Sr2EuTaO6 (R-3) was studied in r2SCAN, where its mean atomic volume equals 15 Å³/atom.
CuNi3O6 (Cmmm) was studied in r2SCAN, where its mean atomic volume equals 9 Å³/atom.
ordered Cd0.2Zn0.8S (Imm2) was studied in r2SCAN, where its mean atomic volume equals 21 Å³/atom.
Within r2SCAN, zabuyelite (Li2CO3) (C2/c) is found to have a mean atomic volume of 10 Å³/atom. When Li2CO3 (C2/c) is measured, the volume is 9.74 Å³/atom (diffraction).
Fe3B2 (P4/mbm) was studied in revTPSS, where its mean atomic volume equals 8 Å³/atom.
BaCaZr8(PO4)12 (P-1) was studied in r²SCAN+rVV10, where its mean atomic volume equals 14 Å³/atom.
Ti2AsTe2 (R-3m) was studied in r²SCAN+rVV10, where its mean atomic volume equals 23 Å³/atom.
Within r2SCAN, Fe15Co (Pm-3m) is found to have a mean atomic volume of 12 Å³/atom.
CaGaSn (P63/mmc) was studied in r2SCAN, where its mean atomic volume equals 26 Å³/atom.
Nb4Fe3 (P6/mmm) was studied in r2SCAN, where its mean atomic volume equals 15 Å³/atom.
Within r2SCAN, BaSrCu2O4 (P4/mmm) is found to have a mean atomic volume of 14 Å³/atom.
Within r²SCAN+rVV10, SrSn3Te4 (R-3m) is found to have a mean atomic volume of 33 Å³/atom.
Sm2Ru5Ga9 (I4/mmm) was studied in r2SCAN, where its mean atomic volume equals 16 Å³/atom. Experiment gives it a volume of 16.05 Å³/atom (293 K, diffraction).
Within r2SCAN, Mn2RhPb (I-4m2) is found to have a mean atomic volume of 17 Å³/atom.
Within r2SCAN, BaZnO2 (P3121) is found to have a mean atomic volume of 17 Å³/atom. In experiments on it, the volume is 16.84 Å³/atom (diffraction).
Within r²SCAN+U, Cs2MnF5 (P4/mmm) is found to have a mean atomic volume of 22 Å³/atom.